HSE gives the point defect Zr(Ba) in rock salt barium oxide (1/16 substitution) (remark: doubtful) a total spin magnetic moment of the cell of 0.250 μB and a largest single-site spin moment (m_max) of 0.005 μB.
HSE gives tetragonal RhPdGa [I4mm] a DOS near E_F (about ±0.4 eV) of 0.413 states/eV per atom.
SevenNet-l3i5 (machine-learned potential) predicts that the (11-20) surface plane of rhombohedral In3GaAsSb3 [R3m] (d_slab = 11.2 Å) has a γ_surf of 0.32 J m-2.
r²SCAN gives Fe substituting for Co (4-fold site) in MgCo6AsP3 [P-6m2] (1 in 18) a spin polarization P close to the Fermi level of -2.24 % and a largest single-site spin moment (m_max) of 0.964 μB.
r2SCAN+D3(BJ) predicts that trigonal InGaSeTe [P3m1] has an a-axis lattice constant of 4.042 Å and a lattice parameter c of 25.41 Å.
Experiment gives ZnTe (F-43m) a band gap of 2.26 eV. r2SCAN+rVV10 predicts that ZnTe (zinc telluride) has a calculated largest gap near E_F of 1.840 eV and a calculated electronic gap between occupied and empty levels of 1.840 eV.
GGA-PBEsol predicts that the point defect V(Cr) (q = 0) (site 3 of 3) in tetragonal Nb4WCr3N4 [P4mm] (48-atom supercell, elemental reference states) has a formation energy E_f of 2.99 eV.
r²SCAN predicts that the point defect F(O) in cubic NbO (niobium monoxide) [Pm-3m] (1/12 substitution) has a substitutional energy of 1.75 eV.
HSE gives a (100)-oriented film of Pd8SbTe2 (thickness ≈ 7 Å, indices referred to the ordered cell, S substituted for the outermost Te) a calculated bandgap of 0.00 eV.
vdW-DF3-opt1 gives MnP-type IrSi [Pnma] a DOS near E_F (about ±0.2 eV) of 0.442 states/eV per atom.
HSE gives the (001) surface plane of orthorhombic MgRh2Si [Cmcm] (d_slab = 10.5 Å) a calculated bandgap of 0.00 eV.
DFT-LDA gives the (100) surface plane of tetragonal In2Ga3As4Sb [I-4m2] (d_slab = 8.4 Å) a VBM depth below vacuum of 4.57 eV.
HSE predicts that Pt5Ag [Cmmm] has a calculated bandgap of 0.00 eV.
mBEEF gives the point defect Te(As) (site 3 of 3) in trigonal Al5BN3As3 [P3m1] (1/12 substitution) (remark: doubtful: it includes the strain energy of another functional's geometry) a substitutional energy of 1.58 eV.
HSE gives the point defect Cu(Ag) (6-fold site) in orthorhombic Ag2S (silver sulfide) [Cmcm] (1/16 substitution) (remark: doubtful: it relaxed to a cell whose proportions differ from the given one's by over 8%) a substitutional energy of -0.19 eV.
TASK predicts that a neutral Mn vacancy in UMnO4 [Imma] (24-atom cell) has a calculated electronic gap between occupied and empty levels of 0.000 eV.
r2SCAN+rVV10 predicts that the point defect Te(W) (q = 0) in hexagonal Ti2WMoTe8 [P-6m2] (48-atom supercell, elemental reference states) has a formation energy E_f of 2.62 eV.
rMGGAC gives As substituting for O (site 1 of 4) in Ba2ZnO3 [C2/c] (1 in 12) (remark: doubtful: the moment doesn't fit the electron count, so bands are partly filled on this k-mesh) a calculated largest gap near E_F of 1.503 eV and a calculated electronic gap between occupied and empty levels of 0.000 eV.
vdW-DF3-opt2 gives the point defect Bi(Se) (4-fold site) in tetragonal NaSe2 (sodium tetraselenide) [I-42d] (1/32 substitution) (remark: doubtful: it includes the strain energy of another functional's geometry) a substitutional energy of 0.91 eV.
r²SCAN predicts that tetragonal HfPt6Ga [P4/mmm] has a DOS near E_F (about ±0.4 eV) of 0.462 states/eV per atom.
GGA-PBEsol predicts that the point defect P(C) (next to 6 Ti) in rhombohedral HfTi4C2N3 [R3m] (1/8 substitution) has a DOS near E_F (about ±0.4 eV) of 0.336 states/eV per atom.
r²SCAN predicts that monoclinic In4SnO8 [C2/m] has an a-axis lattice constant of 13.20 Å, a unit-cell edge length b of 3.344 Å and a lattice parameter c of 10.37 Å.
PET-OMAD-S+D3(BJ) (machine-learned potential) predicts that monoclinic AlIn4GaSe6 [Cm] has an E_form of -0.47 eV atom⁻¹.
BEEF-vdW predicts that the (010) surface plane of orthorhombic CdZnS2 [Pmc21] (d_slab = 13.8 Å) has an EA of 4.32 eV.
r²SCAN gives monoclinic RuBiSb [P21/c] an a-axis lattice constant of 6.552 Å, a unit-cell edge length b of 6.842 Å, a lattice parameter c of 6.920 Å, a density of 10.49 g/cm^3, an average nearest-neighbor distance ⟨d_NN⟩ of 2.672 Å and a lattice angle β of the conventional cell of 118.2 °.
HSE gives rhombohedral Ga7N3As4 [R3] a calculated bandgap of 1.33 eV.
vdW-DF-cx predicts that trigonal Ni7PdSe8 [P-3m1] (remark: doubtful: it includes the strain energy of another functional's geometry) has an E_form of -0.14 eV atom⁻¹.
GGA-PBEsol gives the (001) surface of CrPd2Au6 [C2/m] (18.2 Å film) (remark: not the ground state) a DOS near E_F (about ±0.2 eV) of 0.536 states/eV per atom, a spin polarization P close to the Fermi level of 36.30 % and a largest single-site spin moment (m_max) of 3.448 μB.
r²SCAN predicts that a neutral Ga-on-Pt antisite in Hf4PtGa3 [Pmm2] (32-atom cell) has a DOS near E_F (about ±0.4 eV) of 0.554 states/eV per atom.
DFT-LDA gives the point defect V(Pt) (q = 0) (next to 1 S and 5 Se) in monoclinic TaPt2S2Se4 [Cm] (27-atom supercell) a DOS near E_F (about ±0.4 eV) of 0.357 states/eV per atom.
GGA-PBEsol gives tetragonal Ti4NbRu5 [P4/mmm] a mean atomic volume of 14.4 A^3/atom.
HSEsol gives the (10-10) surface plane of rhombohedral Ba2MgAu6Si [R-3m] (d_slab = 7.8 Å) a calculated bandgap of 0.00 eV.